[OFR2] intermetallic TiCu3 (No. 59), uniaxial strain ε = -3% along [010]: calculated band gap = 0.0 eV
[HSE12] scandium niobium silicide (Sc2NbSi2) (No. 127): calculated band gap = 0.0 eV
[HSE06 hybrid DFT] BaGaSiF (No. 129): calculated band gap = 0.0 eV
[HSE06 hybrid DFT] titanium hafnium carbide (Ti2HfC) (No. 194), lattice fixed to that of Ti2AlC: calculated band gap = 0.0 eV
[DD-r²SCANH] intermetallic HfAuAl (No. 216), biaxial ε∥ = +1%, (001) plane: calculated band gap = 0.9 eV
[DFT-LDA] titanium sulfide (TiS2) (No. 60): calculated band gap = 0.0 eV [experiment: TiS2 (1T, P-3m1): band gap 0.17 eV]
[AM05] M'-LuTaO4 (P2/c), -2.4% biaxial strain in the (100) plane: calculated band gap = 4.0 eV
[HSE06 hybrid DFT] BaSi2 (P4332), +2.4% biaxial strain in the (001) plane: calculated band gap = 0.3 eV [experiment: unstrained BaSi2 (Pnma): band gap 1.24 eV (diffuse reflectance)]
[HSE06 hybrid DFT] LuGeTe (No. 129): calculated band gap = 0.0 eV
[HLE17] sodium gold carbide (NaAuC2) (No. 187): calculated band gap = 3.2 eV
[mTASK] barium phosphide (BaP) (No. 12): calculated band gap = 1.1 eV
[HSE06 hybrid DFT] lead bismuth vanadium oxide (PbBiVO5) (No. 2), under 10 GPa pressure: calculated band gap = 3.6 eV
[SCAN0] hexagonal CdS, uniaxial [1-100] strain of +1.5%, laterally clamped: calculated band gap = 3.0 eV [experiment: unstrained CdS (P63mc): band gap 2.42 eV (bulk)]
[HSE06 hybrid DFT] scandium palladium arsenide (ScPdAs) (No. 216): calculated band gap = 0.8 eV
[GGA-PBEsol] ordered Sc1.5Ga0.5YN3 (No. 156), lattice fixed to that of Sc3In2GaN6: calculated band gap = 1.9 eV
[DD-RSH-CAM] tin oxide (SnO) (No. 31), applied [100]–[001] shear of +3.6%: calculated band gap = 2.4 eV [experiment: unstrained SnO (P4/nmm): band gap 0.7 eV (indirect, approximate)]
[HSE06 hybrid DFT] BaSr3Bi2In2S10 (Cm): calculated band gap = 2.4 eV
[HSE06 hybrid DFT] Cd4S3Te (Cm): calculated band gap = 1.3 eV
[HSE06 hybrid DFT] CaBiO2I (No. 107), lattice fixed to that of PbBiO2I: calculated band gap = 2.5 eV
[TASK] ordered In0.75Al0.25As (No. 38): calculated band gap = 1.2 eV
[HSE06 hybrid DFT] ordered Hf0.5Ti0.5IrCuGa (No. 115): calculated band gap = 0.0 eV
[DFT-LDA] ordered Sn0.75Ge0.25Se2 (No. 10): calculated band gap = 0.0 eV
[HSE06 hybrid DFT] ordered Zn0.75Cd0.25S0.25Se0.5Te0.25 (No. 6): calculated band gap = 1.5 eV
[AM05] Rb3TeF (Pm-3m): calculated band gap = 2.2 eV